DFT results

We ran HSE06 hybrid DFT on Mg4RhCu3 (P4/mmm, tetragonal) (remark: doubtful: it includes the strain energy of another functional's geometry) and found that its formation energy is -0.24 eV per atom. We ran r2SCAN+SOC on BaCaZnAg (Amm2, orthorhombic) and found that its formation energy is -0.22 eV per atom. When gallium antimonide (R-3m, rhombohedral) is calculated with r2SCAN meta-GGA, the formation energy is -0.15 eV per atom. Experiment gives GaSb (F-43m) a formation enthalpy of -41.9 kJ/mol. We ran DFT (PBEsol) on In3GaAlP5 (Imm2, orthorhombic) and found that its formation energy is -0.31 eV per atom. When In4NSb3 (Pmm2, orthorhombic) is calculated with r2SCAN+D3(BJ)-ATM+SOC, the formation energy is -0.02 eV per atom. We ran r2SCAN meta-GGA on Rb3KSe2 (P-4m2, tetragonal) and found that its formation energy is -1.27 eV per atom. We ran r2SCAN meta-GGA on MgRuIrSn (F-43m) and found that its formation energy is -0.32 eV per atom. When PdAgNiSn2 (P3m1, trigonal) is calculated with SevenNet-0 (machine-learned potential), the formation energy is -0.23 eV per atom. When YPb2NbO6 (C2/m, monoclinic) is calculated with r2SCAN meta-GGA, the formation energy is -2.51 eV per atom. We ran r2SCAN+D3(BJ)-ATM on Rb2HfCl4Br2 (I4/m, tetragonal) and found that its formation energy is -2.25 eV per atom. We ran PET-OMat-S (machine-learned potential) on Zn2GeS4 (I-42m) and found that its formation energy is -0.60 eV per atom. We ran optB88-vdW on AuAg2Zn (I4/mmm, tetragonal) and found that its formation energy is -0.09 eV per atom. We ran r2SCAN meta-GGA on Mg2SnSiO6 (R3, rhombohedral) and found that its formation energy is -2.64 eV per atom. When Sr2Ir2GaSn (P4mm, tetragonal) is calculated with vdW-DF3-opt1, the formation energy is -0.53 eV per atom. When LaNbS4 (C2/c) is calculated with MS1, the formation energy is -1.44 eV per atom. When Li2LaLuTe4 (P2/m, monoclinic) is calculated with AM05, the formation energy is -1.29 eV per atom. When BaZn2AgGa (I4mm) is calculated with HSE06 hybrid DFT, the formation energy is -0.26 eV per atom. When Hf3RhCu2 (P4/mmm) is calculated with vdW-DF-cx (remark: doubtful: it includes the strain energy of another functional's geometry), the formation energy is -0.35 eV per atom. We ran r2SCAN+rVV10 on InSiTe3 (C2/m, monoclinic) and found that its formation energy is -0.29 eV per atom. We ran DFT (PBEsol) on MgAuGa (F-43m, cubic) and found that its formation energy is -0.42 eV per atom. When Ac3H3I2ClBr3 (Cm, monoclinic) is calculated with r2SCAN+D3(BJ), the formation energy is -1.94 eV per atom. We ran PET-OMat-S+D3(BJ) (machine-learned potential) on wurtzite aluminum nitride (P63mc, hexagonal) and found that its formation energy is -1.56 eV per atom. When it is measured, the formation enthalpy is -318 kJ/mol (298 K, Kubaschewski thermochemical tables). We ran vdW-DF-C09 on Cd2SnSiBi4 (I-4, tetragonal) and found that its formation energy is 0.25 eV per atom. When CaC2N2S2 (C2/c) is calculated with BLYP (remark: doubtful: it includes the strain energy of another functional's geometry), the formation energy is -0.60 eV per atom. We ran OFR2 on ScF3 (R-3c) and found that its formation energy is -3.94 eV per atom. Experiment gives ScF3 (Pm-3m) a formation enthalpy of -1629.2 kJ/mol (298 K). When HfTiN2O (I4mm, tetragonal) is calculated with SevenNet-0 (machine-learned potential), the formation energy is -2.08 eV per atom. When RuCu2 (Cmcm, orthorhombic) is calculated with MACE-MPA-0 (machine-learned potential), the formation energy is 0.25 eV per atom. We ran DFT (PBEsol) on Na3SeO4H (P-43m) and found that its formation energy is -1.13 eV per atom. We ran SG4 on Sc2InYN4 (P2/m, monoclinic) and found that its formation energy is -1.33 eV per atom. When GaSeCl (P21/m, monoclinic) is calculated with r2SCAN+D3(BJ), the formation energy is -1.00 eV per atom. When Na2AcYTe3S (Pm, monoclinic) is calculated with rVV10 (remark: doubtful: it includes the strain energy of another functional's geometry), the formation energy is -1.45 eV per atom. We ran DFT (PBEsol) on LaAlCl6 (Fm-3m) and found that its formation energy is -1.88 eV per atom.